tetragonal Sc-Zr-Ti-Au compound Sc2ZrTiAu8 [I4/mmm, tetragonal] by DFT-LDA (remark: doubtful: it includes the strain energy of another functional's geometry) => E_f -0.71 eV/atom
CdGeO3 ilmenite [R-3] by r2SCAN meta-GGA => mass density 6.834 g/cm3, mean nearest-neighbor separation 1.948 Å, cell parameter a 5.111 Å, lattice parameter c 15.02 Å, mean Cd-site bond distance (CN = 3) 2.195 Å; vs expt.: a = 5.099, c = 14.932 Å (structure refinement); CdGeO3 (diopside type, C2/c): density = 5.7 g/cm³ (direct density measurement)
Ruddlesden-Popper TiSr2O4, [110]–[001] shear strain: +3.6% by r2SCAN meta-GGA (remark: without LO-TO splitting) => highest Γ-point phonon frequency 565 1/cm; vs expt.: unstrained TiSr2O4 (I4/mmm): highest zone-centre phonon = 578 cm⁻¹ (powder, Raman)
monoclinic Gd2Si2O7 [C2/m, monoclinic] by r2SCAN meta-GGA => Debye characteristic temperature from elastic data 446.9 K
Cd2HgZnSe3S [Pmm2], +1.2% biaxial strain in the (001) plane by mBJ => theoretical E_g 1.46 eV
tetragonal ScAgO (scandium silver oxide) [P4/nmm, tetragonal], in the unit cell of LuAgO by DFT (PBEsol) => wavenumber of the lowest-lying optical phonon at the Brillouin zone centre (negative if imaginary) 28.83 1/cm
orthorhombic Ti-Au compound Ti3Au [Cmcm, orthorhombic] by DFT (PBEsol) => V/N 16.4 Å³/atom; vs expt.: Ti3Au (Pm-3m): volume = 17.83 Å³/atom (diffraction)
trigonal Ca2LaS3 (calcium lanthanum sulfide) [P-3m1, trigonal] by HSE06 hybrid DFT => C33 111.9 GPa, C44 54.02 GPa, polycrystalline Poisson's ratio ν (Hill average) 0.238, longitudinal acoustic velocity (polycrystalline average) 5.817 km/s, transverse elastic wave velocity in the polycrystal 3.412 km/s, Debye characteristic temperature from elastic data 391.7 K
tetragonal Ag2Cs3Cl2Br3 [I4/mmm, tetragonal], -2% strain applied along the [110] axis by CHGNet 0.3.0 (machine-learned potential) => strain energy 0.982 meV atom⁻¹, stress along the uniaxial loading direction (positive for tension) -0.396 GPa
Rb2InBiBr4Cl2 [P1] by r2SCAN meta-GGA => V/N 38.4 Å³/atom
tetragonal LiBaAlSb2 (lithium barium aluminum antimonide) [I-4m2, tetragonal] by MACE-MPA-0 (machine-learned potential) (remark: without LO-TO splitting) => highest Γ-point phonon frequency 318 1/cm
Cs2MoOF5 [I4mm], -3.6% biaxial strain in the (001) plane by mBJ => maximum spin magnetic moment on a single atom 0.933 Bohr magnetons
1T-PdSe2 [P-3m1] by DFT (PBEsol) (remark: without LO-TO splitting) => highest Γ-point phonon frequency 226 1/cm; vs expt.: PdSe2 (orthorhombic puckered pentagonal layered, Pbca): highest zone-centre phonon = 271.5 cm⁻¹ (300 K, Raman)
rhombohedral Ga5N3As2 [R3m, rhombohedral], +2% (10-10) biaxial strain by PBEsol0 => strain energy 9.909 meV atom⁻¹, average in-plane normal stress (+ tensile, − compressive) 5.423 GPa
C49 ZrSi2, at p = 3 GPa by r2SCAN meta-GGA => electronic density of states near the Fermi level (within about 0.2 eV) 0.217 states/eV per atom
orthorhombic Hf-Ti-Pt-W compound HfTiPt2W2 [Imm2, orthorhombic] by PET-OMat-S (machine-learned potential) => bulk elastic modulus 207 GPa
triclinic AlScZnSSe3 [P1, triclinic] by mBJ (remark: doubtful) => harmonic mean of the directional hole effective masses 2.191 m0
tetragonal Mo-Zr-Cr-Ru compound MoZrCrRu [P4mm, tetragonal] by PBEsol+DMFT => long-time d-shell moment in the paramagnet (maximum over sites) 0.131 Bohr magnetons, highest instantaneous on-site magnetic moment of the d electrons 1.893 Bohr magnetons, quasiparticle mass enhancement 1.153
orthorhombic Nb-Ga compound NbGa [Cmcm, orthorhombic] by DFT (PBEsol) => electrical resistivity at 300 K 19.8 micro-ohm cm
trigonal Al5GaN3As3 [P3m1, trigonal] by DFT (PBEsol) => Debye characteristic temperature from elastic data 433.0 K
orthorhombic ordered BaSe0.25Te0.75 [Pmmm, orthorhombic], at p = 6 GPa by r2SCAN+D4 (remark: without LO-TO splitting) => highest Γ-point phonon frequency 147 1/cm
triclinic GePb2Si2C4Sn [P1, triclinic], uniaxially strained by +1% along [001], zero transverse strain by r2SCAN meta-GGA => wavenumber of the lowest-lying optical phonon at the Brillouin zone centre (negative if imaginary) 88.30 1/cm
cubic Sc-Zr-W compound ScZrW4 [F-43m, cubic], -0.75% (111) biaxial strain by r2SCAN meta-GGA => electronic density of states near the Fermi level (within about 0.2 eV) 0.654 states/eV per atom, strain energy 2.266 meV atom⁻¹, average in-plane normal stress (+ tensile, − compressive) -2.720 GPa
PbCd3S4 [I-42m] by DFT-LDA => harmonic mean of the directional hole effective masses 0.965 m0